* tetragonal ordered AlP<sub>0.5</sub>As<sub>0.5</sub> (P-4m2): optPBE-vdW computed smallest direct gap 1.619 eV
* trigonal GaAlBAs<sub>3</sub> (P3m1): PBEsol bulk elastic modulus 82 GPa
* GaAlN2 (P3m1), +2.4% biaxial strain in the (10-10) plane, other dimensions held: HSE06 computed energy band gap 3.7 eV
* MoReS3Se (P3m1): r2SCAN+D3(BJ) density of states within about 0.2 eV of the Fermi energy 0.473 states/eV per atom
* epsilon-InSe (P-6m2): r2SCAN+D3(BJ) computed energy band gap 0.8 eV; vs experiment: band gap 1.31 eV (4 K, near-band-edge photoluminescence peak)
* moncheite (PtTe<sub>2</sub>): PET-OMAD-S (machine-learned potential) elastic tensor component C<sub>44</sub> 20.71 GPa, max. Γ phonon freq. (computed cell) 171.4 cm^-1, Hill-averaged Poisson ratio 0.333, longitudinal wave speed c<sub>L</sub> in a polycrystal 3.041 km/s, transverse wave speed c<sub>T</sub> in a polycrystalline solid 1.524 km/s, Debye temperature Θ<sub>D</sub> from the average sound velocity 175.3 K
* tetragonal NbO₁₀P₂Sb (P4mm, No. 99): PBEsol (remark: doubtful: the cell and its end members may not have kept one structure) ΔE<sub>mix</sub> vs. P4/nmm NbPO<sub>5</sub> and P4/nmm SbPO<sub>5</sub> 3.102 meV atom⁻¹
* cubic RuCuZnSn intermetallic (F-43m): HSE06 (remark: doubtful: differences from other cells or methods may come from unequal k-meshes, smearings or other settings; without LO-TO splitting) highest-frequency Γ mode without LO–TO splitting 189 cm^-1
* tetragonal hafnium titanium silicide HfTiSi (P4/nmm): AM05 cell volume per atom 17 Å³ per atom
* tetragonal zirconium chromium germanide ZrCrGe (I4/mmm): r2SCAN computed energy band gap 0.0 eV
* orthorhombic ordered Ga<sub>0.5</sub>Al<sub>0.5</sub>BAs<sub>2</sub> (Amm2): LDA computed smallest direct gap 0.528 eV
* rhombohedral ordered Hg<sub>0.75</sub>Zn<sub>0.25</sub>Se<sub>0.5</sub>Te<sub>0.5</sub> (R3m): r2SCAN (remark: without LO-TO splitting) highest-frequency Γ mode without LO–TO splitting 182 cm^-1